First-principles data

Compound, Space group, System, measured, Functional, Remark, Computed bandgap [eV]
C12H12Br2Cl2AuN2, "P-1, No. 2", -1.2% uniaxial strain along [100], -, HSE06+D3(BJ), -, 0.00
Cl6 O1 S1 Ti1, "P-1, No. 2", -, -, HSE06+D3(BJ), -, 3.70
Mn4 Pb1 Se2 Te3, "I-4m2, No. 119", -, -, mBEEF, -, 0.60
Ni-Pd-Au-In compound Ni2Pd4Au3In3, "P3m1, No. 156", -, -, DFT (PBEsol), -, 0.00
Ag2 O2 Pt1 Se2 Sr2, "I4/mmm, No. 139", -, -, r2SCAN meta-GGA, -, 0.00
C3 N6 Y2, "C2/m, No. 12", -, -, vdW-DF, -, 2.49
Cl1 Ru1 Te1, "C2/m, No. 12", -, -, DFT-LDA, -, 0.00
In2AlN3 (indium aluminum nitride), "P3m1, No. 156", "+1.5% uniaxial strain along [0001], other dimensions held", -, HSE06@PBE, -, 1.19
hexagonal GaTe, -, at 8 GPa, "GaTe (P63/mmc): smallest direct gap 1.45 eV (film, optical transmission)", DFT-LDA, -, 0.00
Be2 Mg3 Se4 Te1, "R3m, No. 160", -, -, rMGGAC, -, 2.17
BaPbTi2O6 (barium lead titanium oxide), "Amm2, No. 38", +1.6% uniaxial strain along [010], -, HSE03, -, 3.45
As1 In1 S1 Se2, "P3m1, No. 156", -, -, MN15-L, -, 0.82
Cd3Zn4Te7 (cadmium zinc telluride), "Cm, No. 8", -, -, M05-2X, -, 4.15
cubic perovskite SrSiO3, -, -1% biaxial strain in the (001) plane, -, HSE06 hybrid DFT, -, 4.89
Mg-Ir-Pt-Al compound Mg4IrPtAl2, "P-6m2, No. 187", at 6 GPa, -, HSE06 hybrid DFT, -, 0.00
36H-SiC, P3m1, -, SiC (6H): band gap 3.02 eV (below 5 K), DFT-LDA, -, 1.78
AgNaIn2Te4 (silver sodium indium telluride), "I-42m, No. 121", -, -, HSE06 hybrid DFT, -, 1.06
Rb2TiWN4 (rubidium titanium tungsten nitride), "I-4, No. 82", -, -, PBEsol0+SOC, -, 3.43
Cu2 Mg1 S1 Se3 Si1, "Cm, No. 8", on the lattice of Cu2MnSiSSe3, -, LC-ωPBE, -, 7.03
K2 Se1 Sn1 Te1, "P21/m, No. 11", -, -, HSE06 hybrid DFT, -, 1.24
ScAs (scandium arsenide), "P63/mmc, No. 194", on the lattice of ScSb, "unstrained ScAs (Fm-3m): band gap 0 eV (metallic, no gap)", HSE06 hybrid DFT, -, 0.00
Au3 P1 S2 Te2, "Pc, No. 7", -, -, HSE06 hybrid DFT, -, 0.95
pyrite-type GeO2, -, -, "GeO2 (rutile, P42/mnm): band gap 4.68 eV", HSE06 hybrid DFT, -, 3.20
Ga2P2SnO8, P-3, on the lattice of In2P2SnO8, -, HSE06 hybrid DFT, -, 4.96
Ti-Au-Ag compound Ti2AuAg, "Pmm2, No. 25", -, -, DFT (PBEsol), -, 0.00
As1 Bi1 Ga2, "I-42d, No. 122", at 4.5 GPa, -, r2SCAN meta-GGA, doubtful, 0.00
In2 Pt4 Sb2 Ti3 Zr1, "C2, No. 5", -, -, HSE06 hybrid DFT, -, 1.25
W4MoN5, P-6m2, -, -, r2SCAN meta-GGA, -, 0.00
Mn-Pd-Pt compound MnPd4Pt, "C2/m, No. 12", +1% biaxial strain in the (001) plane, -, HSE06 hybrid DFT, -, 0.00
Ag2 Mg1 S4 Si1, "Pmn21, No. 31", on the lattice of Ag2CdSiS4, -, PBE0, -, 3.46
O7 S1 W4, "R3, No. 146", -, -, revTPSS, -, 0.00
Ir3Te2 (iridium telluride), "R32, No. 155", on the lattice of Pt3Te2, -, mBEEF, -, 0.00